crystal & space group & case & theory & remark & result & expt. \\
\hline
ordered Ga$_{0.8}$Al$_{0.2}$As & Cm, no. 8 & - & DFT-LDA & - & lattice constant a 13.21 Å; lattice constant b 3.986 Å; lattice constant c 9.755 Å & - \\
TaW$_{2}$N$_{3}$ & R32, no. 155 & ε$_{biaxial}$ = +2%, strain plane (0001) & GGA-PBEsol & - & lattice constant a 5.082 Å; lattice constant c 8.491 Å & - \\
NbAl & P$\bar{6}$m2, no. 187 & - & GGA-PBE & - & lattice constant a 2.940 Å; lattice constant c 4.639 Å; density 5.734 g/cm³; mean distance to the nearest neighbour 2.874 Å; shortest distance between two atoms 2.874 Å & - \\
monoclinic MoTe$_{2}$ & - & Se atom occupying a Te lattice site (site 3 of 4), 1/16 substitution & PBE+D3(BJ) & - & lattice constant a 6.321 Å; lattice constant b 3.451 Å; lattice constant c 13.30 Å; mean distance from the doped site to its 3 nearest neighbours 2.522 Å; change in volume per atom -0.837 % & - \\
IrCoSi$_{4}$ & R$\bar{3}$m, no. 166 & - & GGA-PBE & - & lattice constant a 3.885 Å; lattice constant c 19.55 Å; density 7.087 g/cm³; mean distance to the nearest neighbour 2.334 Å; shortest distance between two atoms 2.279 Å & - \\
As & Cmce & Zn substituting for As, 1 in 24 & PBE+D3(BJ) & - & lattice constant a 3.727 Å; lattice constant b 10.84 Å; lattice constant c 4.292 Å; mean distance from the doped site to its 3 nearest neighbours 2.445 Å; change in volume per atom -0.316 % & - \\
WMoSe2Te2 & P3m1 & V substituting for W, 1 in 4 & rev-vdW-DF2 & - & lattice constant a 3.431 Å; lattice constant c 13.42 Å; mean distance from the doped site to its 6 nearest neighbours 2.595 Å; change in volume per atom -0.585 % & - \\
SnS$_{2}$ & I$\bar{4}$2d, no. 122 & - & GGA-PBE & - & lattice constant a 6.139 Å; lattice constant c 9.852 Å & - \\
Y2Sc3N5 & C2/m & - & r²SCAN & - & lattice constant a 10.95 Å; lattice constant b 3.309 Å; lattice constant c 8.118 Å & - \\
RbMgBO$_{3}$ & P6$_{3}$/mmc, no. 194 & Si atom occupying a B lattice site, 1/6 substitution & r²SCAN & - & lattice constant a 5.379 Å; lattice constant c 5.768 Å; mean distance from the doped site to its 3 nearest neighbours 1.641 Å; change in volume per atom 3.729 % & - \\
ScGeBiTe$_{4}$ & - & two-dimensional structure & r²SCAN & - & lattice constant a 4.268 Å; height between the outermost atoms 10.66 Å & - \\
inverse Heusler Mn2RuSi & F-43m & - & GGA-PBEsol & doubtful & lattice constant a 5.717 Å & a = 5.826 Å \\
Nb$_{2}$CN & P3m1, no. 156 & - & GGA-PBEsol & - & lattice constant a 3.266 Å; lattice constant c 5.778 Å; density 6.592 g/cm³; mean distance to the nearest neighbour 2.018 Å; shortest distance between two atoms 2.016 Å & - \\
GeSi3 & R3m & Ga substituting for Si (next to 4 Si), under +1% of biaxial strain in the (0001) plane ({111} on the underlying cubic axes), 4.17% Ga & GGA-PBEsol & - & lattice constant a 3.927 Å; change in volume per atom 0.388 % & - \\
Li$_{4}$GeO$_{4}$ & Cmcm, no. 63 & Sb atom occupying a Ge lattice site, 1/4 substitution & GGA-PBEsol & - & lattice constant a 7.985 Å; lattice constant b 7.308 Å; lattice constant c 6.085 Å; mean distance from the doped site to its 4 nearest neighbours 1.986 Å; change in volume per atom 3.031 % & - \\
V$_{2}$Al$_{5}$ & P4/mbm, no. 127 & - & GGA-PBEsol & - & lattice constant a 8.970 Å; lattice constant c 2.701 Å; density 3.619 g/cm³; mean distance to the nearest neighbour 2.668 Å; shortest distance between two atoms 2.647 Å & - \\
CuCrF4 & Cmmm & - & GGA-PBE & - & lattice constant a 6.747 Å; lattice constant b 7.336 Å; lattice constant c 3.105 Å; density 4.139 g/cm³; mean distance to the nearest neighbour 1.988 Å; shortest distance between two atoms 1.942 Å & - \\
TaAl3 & Pm-3m & Fe substituting for Al, 1 in 24 & GGA-PBE & - & lattice constant a 3.982 Å; mean distance from the doped site to its 12 nearest neighbours 2.757 Å; change in volume per atom -1.286 % & - \\
ordered Si$_{2.5}$Ge$_{0.5}$C$_{2}$ & Cm, no. 8 & P atom occupying a Si lattice site (next to 3 C), 1/15 substitution & GGA-PBE & - & lattice constant a 5.529 Å; lattice constant b 17.01 Å; lattice constant c 3.088 Å; mean distance from the doped site to its 3 nearest neighbours 1.826 Å; change in volume per atom -0.471 % & - \\
Ni$_{2}$InBi & Pmn2$_{1}$, no. 31 & - & GGA-PBEsol & - & lattice constant a 3.990 Å; lattice constant b 6.434 Å; lattice constant c 5.280 Å; density 10.81 g/cm³; mean distance to the nearest neighbour 2.597 Å; shortest distance between two atoms 2.525 Å & - \\
TaNbC2 & P4/mmm & - & r²SCAN & - & lattice constant a 3.164 Å; lattice constant c 4.474 Å & - \\
SrPd$_{3}$O$_{4}$ & Pm$\bar{3}$n, no. 223 & - & r²SCAN & - & lattice constant a 5.852 Å & a = 5.826 Å (cubic NaPt3O4 type, powder, diffraction) \\
HfAl3 & C2/m & - & r²SCAN & - & lattice constant a 5.618 Å; lattice constant b 5.618 Å; lattice constant c 8.980 Å & - \\
SnPtS$_{2}$Se$_{2}$ & P3m1, no. 156 & - & rev-vdW-DF2 & - & lattice constant a 3.703 Å; lattice constant c 11.34 Å & - \\
RbGaSeTe & Fmmm & - & GGA-PBEsol & - & lattice constant a 6.795 Å; lattice constant b 11.63 Å; lattice constant c 12.32 Å; density 4.937 g/cm³; mean distance to the nearest neighbour 2.737 Å; mean distance from Rb to its 10 nearest neighbours 3.571 Å & - \\
Pt6ZnAl & P4/mmm & - & GGA-PBEsol & - & lattice constant a 3.879 Å; lattice constant c 7.726 Å & - \\
WP & - & film, in (100) orientation,, roughly 8 angstroms thick & GGA-PBEsol & - & lattice constant a 3.228 Å; lattice constant b 6.229 Å; mean distance to the nearest neighbour 2.434 Å; height between the outermost atoms 7.406 Å & - \\
NaScPd$_{2}$ & P4/mmm, no. 123 & - & GGA-PBE & - & lattice constant a 3.212 Å; lattice constant c 7.465 Å; density 6.054 g/cm³; mean distance to the nearest neighbour 2.858 Å; shortest distance between two atoms 2.769 Å & - \\
ordered In$_{0.5}$Ga$_{0.5}$Sb & C2, no. 5 & - & GGA-PBEsol & - & lattice constant a 14.10 Å; lattice constant b 6.295 Å; lattice constant c 8.963 Å; β of the conventional cell 108.3 ° & - \\
ordered Sn$_{0.5}$Ge$_{1.5}$SiN$_{4}$ & Pm, no. 6 & - & r²SCAN & - & lattice constant a 7.983 Å; lattice constant b 3.072 Å; lattice constant c 8.068 Å & - \\
Sb2Se2Te & R3m & under +2% of biaxial strain in the (0001) plane & PBE+D3(BJ) & - & lattice constant a 4.189 Å; lattice constant c 27.98 Å & unstrained Sb2Se2Te (R3m): a = 4.112, c = 29.495 Å (diffraction) \\
α-SnO & - & Ga atom occupying a Sn lattice site, 1/16 substitution & r2SCAN+rVV10 & - & lattice constant a 3.758 Å; lattice constant c 4.709 Å; mean distance from the doped site to its 4 nearest neighbours 2.142 Å; change in volume per atom -2.896 % & - \\